rhombohedral ordered ZnS0.4Te0.6 in R3m, #160, under uniaxial strain of -1.5% in the [1-100] direction / DFT-PBEsol / lattice constant a: 4.058 Å / c: 50.32 Å / density ρ: 5.317 g/cc / average nearest-neighbor distance: 2.434 Å / shortest Zn–neighbor distance in the first coordination shell: 2.310 Å / first-shell Zn bond distance (max.): 2.625 Å
tetragonal YSi2NbO8 in I-4, #82 / DFT-PBEsol / lattice constant a: 4.734 Å / c: 10.60 Å / density ρ: 5.117 g/cc / average nearest-neighbor distance: 1.740 Å / shortest Si–neighbor distance in the first coordination shell: 1.657 Å / first-shell Si bond distance (max.): 1.666 Å
InSe in R3m / PBE+D3(BJ) / lattice constant a: 4.025 Å / c: 24.82 Å / density ρ: 5.543 g/cc / average nearest-neighbor distance: 2.655 Å; vs experiment: a = 4, c = 24.946 Å (γ-3R, single crystal), density = 5.53 g/cm³ (rhombohedral)
monoclinic HfWO5 in Pm, #6, under uniaxial strain of +2.4% in the [001] direction / DFT (r2SCAN) / lattice constant a: 3.858 Å / lattice parameter b: 3.784 Å / c: 6.686 Å / density ρ: 7.627 g/cc / average nearest-neighbor distance: 1.890 Å / shortest Hf–neighbor distance in the first coordination shell: 1.963 Å
ZnO / DFT-PBE / lattice constant a: 3.287 Å / c: 5.305 Å / density ρ: 5.444 g/cc / average nearest-neighbor distance: 2.003 Å / shortest Zn–neighbor distance in the first coordination shell: 2.003 Å / first-shell Zn bond distance (max.): 2.011 Å; vs experiment: a = 3.25 Å (wurtzite, bulk), density = 5.68 g/cm³ (zincite, specific gravity)
hexagonal CeAuSn in P6_3mc, #186, under uniaxial strain of +1% in the [0001] direction / DFT-PBEsol / lattice constant a: 4.723 Å / c: 7.477 Å / density ρ: 10.48 g/cc / average nearest-neighbor distance: 2.889 Å / shortest Ce–neighbor distance in the first coordination shell: 3.058 Å / first-shell Ce bond distance (max.): 3.738 Å; vs experiment: unstrained CeAuSn (P63mc): a = 4.727, c = 7.716 Å (diffraction)
orthorhombic La4FeCuO8 in Cmmm, #65, under biaxial strain of -0.8% in the (010) plane / DFT-PBEsol / lattice constant a: 5.571 Å / lattice parameter b: 12.58 Å / c: 5.572 Å / density ρ: 6.827 g/cc / average nearest-neighbor distance: 2.157 Å / shortest Fe–neighbor distance in the first coordination shell: 1.874 Å
Ni2AlAs in Pmc21 / DFT-PBEsol / lattice constant a: 3.563 Å / lattice parameter b: 5.568 Å / c: 5.251 Å / density ρ: 6.991 g/cc / average nearest-neighbor distance: 2.337 Å / shortest Al–neighbor distance in the first coordination shell: 2.371 Å